r2SCAN meta-GGA gives the tetragonal Sn₅AuSb₄ (100) surface (I4/mmm) (4.2 Å film) a WF of 4.55 eV.

GGA-PBEsol gives a (100) film of HfCuSi2 (about 7 Å thick, with Au for the outermost Cu) a WF of 4.74 eV.

r2SCAN meta-GGA gives the (100) surface of Ti2Bi (I4/mmm) (6.1 Å film) a WF of 4.05 eV.

r2SCAN+D3(BJ)-ATM gives a S_Cl center in a sheet of Y₂GeCl₂ (1 in 14) (remark: doubtful) a WF of 4.45 eV.

r2SCAN meta-GGA gives the (110) surface of Mg8Au3Sn2 (Cmmm) (7.6 Å film) a WF of 3.72 eV.

GGA-PBEsol gives the (10-10) surface of Sc6MnAs2 (P-62m) (18.7 Å film) a WF of 3.07 eV.

r2SCAN+D3(BJ) predicts that a 2D sheet of 1T-palladium diselenide (2 layers) has a WF of 5.14 eV. Experiment gives PdSe2 (puckered pentagonal layered, Pbca) a work function of 4.88 eV (film, 20 layers, Kelvin probe force microscopy).

HSE06 hybrid DFT gives the (010) surface of Pd3Ag4 (Immm) (5.9 Å film) a WF of 4.55 eV.

r2SCAN+SOC predicts that the hexagonal SnAuBa (112̄0) surface (P6₃/mmc) (9.4 Å film) has a WF of 3.51 eV.

r2SCAN meta-GGA predicts that a (010)-oriented surface of orthorhombic iron monoaluminide (FeAl) (Imma) (8.0 Å film) has a WF of 4.62 eV.

GGA-PBEsol gives the monoclinic TiSc₅As₆ (010) surface (C2/m) (17.0 Å film) a WF of 3.91 eV.

r2SCAN+SOC predicts that the cubic Nb₃Ti (110) surface (Fm3̄m) (13.8 Å film) has a WF of 4.54 eV.